Computed values

HSE predicts that ScRuSn$_5$ in P4/mmm has a density of states within about 0.2 eV of the Fermi energy of 0.415 states/eV per atom, an isotropic shear modulus μ (Hill approximation) of 26.07 GPa, a Hill Young's modulus E$_H$ of 70.93 GPa, an elastic stiffness constant C$_{11}$ of 118.6 GPa, an elastic stiffness constant C$_{12}$ of 65.83 GPa and an elastic stiffness constant C$_{13}$ of 68.68 GPa.

evGW@r2SCAN gives Ba$_2$SrZr$_2$HfO$_9$ in P$\bar{3}$m1 a theoretical lowest direct band-gap energy E$_{dir}$ of 5.750 eV.

HSE predicts that RuAl2 in Fddd (+2% biaxial strain in the (001) plane, other dimensions held) has a theoretical band gap of 0.6 eV. When unstrained RuAl2 (Fddd) is measured, the band gap is 0.3 eV (polycrystal, 95% dense, Arrhenius fit of resistivity above 500 K).

MACE-MPA-0 (machine-learned potential) predicts that Fe$_4$PtPdNi$_2$ in Cmmm (at 10 GPa) has a volume of 12 A^3/atom.

GGA-PBEsol predicts that rock-salt ScP has a bulk modulus of 104 GPa.

PET-OMat-S (machine-learned potential) predicts that MoRu$_3$ in Pmm2 (+1% uniaxial strain along [010]) has a strain energy of 1.724 meV atom⁻¹ and an applied uniaxial stress (σ > 0 for tension) of 3.882 GPa.

r²SCAN predicts that ordered MgS$_{0.6}$Te$_{0.4}$ in Immm has a lattice parameter a of 3.866 Å, a cell parameter along the b axis of 5.547 Å, a length of lattice vector c of 19.64 Å, a ρ of 3.730 g/cm³ and an average distance from each atom to its closest neighbor of 2.657 Å.

GGA-PBEsol gives MnFeF$_6$ in R$\bar{3}$ (remark: not the ground state) a net magnetic moment μ of 1.0 μB/atom.

r2SCAN+D3(BJ) gives C28H18N2O2 in P21/c a maximum first-shell H–neighbour separation r$_{max}$ of 1.083 Å.

r²SCAN predicts that Cu2Al9 in P21/c (+2.25% shear strain between [010] and [100]) has an average distance from each atom to its closest neighbor of 2.489 Å, a min. Al–1NN distance of 2.448 Å and a maximum first-shell Al–neighbour separation r$_{max}$ of 3.147 Å.

PET-OMat-S (machine-learned potential) gives Pt$_2$CoPdNi$_4$Si$_4$ in Amm2 (-1% biaxial strain in the (001) plane) a strain energy of 2.298 meV atom⁻¹ and an average in-plane stress (tensile positive) of -2.980 GPa.

SevenNet-0 (machine-learned potential) gives Pb$_2$RuTaO$_6$ in P4/mmm (at 15 GPa) a volume of 12 A^3/atom.

GW (G₀W₀@PBE) predicts that RbCaH$_3$ in Pm$\bar{3}$m (+1.6% biaxial strain in the (001) plane) has a theoretical band gap of 5.8 eV.

LDA gives TiGe$_2$ in I4/mmm a volume of 15 A^3/atom. Experiment gives TiGe2 (Fddd) a volume of 15.97 Å³/atom (diffraction).

DD-r2SCANH predicts that GeCl3F3Si in C2/m has a theoretical band gap of 8.9 eV.

GGA-PBEsol predicts that In$_4$N$_2$PAs in Pmm2 has a volume of 20 A^3/atom.

HSE predicts that TaPd$_8$ in I4/mmm has a volume of 15 A^3/atom.

HISS+SOC gives Nb$_2$AlSn$_3$ in Fdd2 a theoretical band gap of 0.0 eV.

GGA-PBEsol predicts that Mo$_2$Fe$_3$Co in P6$_3$/mmc has a net magnetic moment μ of 0.5 μB/atom.

GGA-PBEsol predicts that EuAgAl3 in I4mm has a ρ of 5.572 g/cm³, an average distance from each atom to its closest neighbor of 2.682 Å, a lattice parameter a of 4.257 Å, a length of lattice vector c of 11.21 Å and a mean distance between the europium site and the 16 closest atoms of 3.392 Å.

v2-sregTM gives LaIrAs in I41md (-1.5% uniaxial strain along [100]) (remark: doubtful: the average over energy may be far from the value at the Fermi level itself, and can even change the other way) a density of states within about 0.2 eV of the Fermi energy of 0.554 states/eV per atom.

optB86b-vdW predicts that InScAl2N4 in I-4m2 (remark: doubtful: it includes the strain energy of another functional's geometry) has an E$_{form}$ of -1.1 eV atom⁻¹.

LDA gives palmierite-type Sr$_3$V$_2$O$_8$ (remark: doubtful: it includes the strain energy of another functional's geometry) an E$_{form}$ of -3.3 eV atom⁻¹.

GGA-PBEsol gives AgAuZnSiS4 in I-4 (-1% biaxial strain in the (001) plane) a theoretical lowest direct band-gap energy E$_{dir}$ of 0.818 eV.

LDA gives C10H6Cl2N2S2 in P-1 an electron effective mass of 1.05 m_0.

r2SCAN+D3(BJ) predicts that C$_3$BrN in P2$_1$/m has a directional harmonic mean hole mass ⟨1/m$_h$*⟩⁻¹ of 1.418 m_0.

GGA-PBEsol gives Ba3HfTi2O9 in Amm2 (-1.5% biaxial strain in the (010) plane) an electron effective mass of 1.73 m_0.

r²SCAN gives CrH3 in Pm-3m (remark: doubtful) a volume of 5 A^3/atom.

r²SCAN gives Nb6InGa in Pm-3 (-1.2% uniaxial strain along [111]) a lattice parameter a of 5.229 Å, a ρ of 8.618 g/cm³, an average distance from each atom to its closest neighbor of 2.634 Å and a ⟨ε$_⊥$⟩ of 0.500 %.

revPBE0 gives Gd$_2$CN$_2$O$_2$ in P$\bar{3}$m1 a largest atomic spin magnetic moment of 6.840 Bohr magnetons.

r²SCAN gives SnCd3Se4 in Pmmm a volume of 24 A^3/atom.

vdW-DF2 gives NbCu$_8$ in I4/mmm a theoretical band gap of 0.0 eV.